{"formula": "chalcopyrite AgAlSe2", "sg": "I-42d", "case": "under biaxial strain of +3% in the (110) plane", "xc": "PBE+D3(BJ)", "lowest zone-centre optic mode frequency (negative when imaginary) [cm^-1]": 24.63}
{"formula": "ordered Hf0.5Zr0.5O2", "sg": "P-4m2", "xc": "GW (G0W0 from PBEsol)", "calculated bandgap [eV]": 5.9}
{"formula": "PbHgSe2", "sg": "R3m", "xc": "rev-vdW-DF2", "calculated E_g^dir [eV]": 0.470}
{"formula": "TaVN2", "sg": "P4/mmm", "case": "under 2.5 GPa pressure", "xc": "DFT-r2SCAN", "average DOS within approximately ±0.2 eV of the Fermi level [states/eV per atom]": 0.690}
{"formula": "ordered BaHf0.25Zr0.25Ti0.5O3", "sg": "Amm2", "case": "under biaxial strain of -1% in the (100) plane", "xc": "DFT-PBE", "volume [Å³/atom]": 14}
{"formula": "alpha-CsSnI3", "sg": "Pm-3m", "case": "+0.8% uniaxial strain parallel to [001]", "xc": "DFT-PBE", "volume [Å³/atom]": 51, "measured": "unstrained CsSnI3 (Pnma): volume = 43.59 Å³/atom (300 K, diffraction)"}
{"formula": "Li4GaBSb2", "sg": "R-3m", "xc": "DFT-PBE", "average DOS within approximately ±0.4 eV of the Fermi level [states/eV per atom]": 0.218}
{"formula": "ordered Sn0.75Si0.25C", "sg": "P-43m", "case": "ε_biax = +1% in the (001) plane, all other strains zero", "xc": "DFT-PBEsol", "calculated bandgap [eV]": 1.5}
{"formula": "LaYSc2O6", "sg": "R32", "case": "at 8 GPa", "xc": "DFT-PBE", "a-axis length [Å]": 5.664, "unit cell dimension c [Å]": 13.54, "mass per unit volume [g/cm^3]": 5.481, "average nearest-neighbor distance [Å]": 2.104}
{"formula": "W3MoS4Se4", "sg": "Pm", "case": "-1.5% uniaxial strain along [010]", "xc": "PBE+D3(BJ)", "volume [Å³/atom]": 18}
{"formula": "orthorhombic perovskite BaTiO3", "case": "ε_biax = +2% in the (100) plane, all other strains zero", "xc": "DFT-PBEsol", "strain energy E_s [meV/atom]": 6.339, "mean in-plane stress (negative in compression) [GPa]": 4.002}
{"formula": "Sc2BiAlO6", "sg": "P-6m2", "case": "under 16 GPa pressure", "xc": "DFT-HSE06", "calculated bandgap [eV]": 2.4}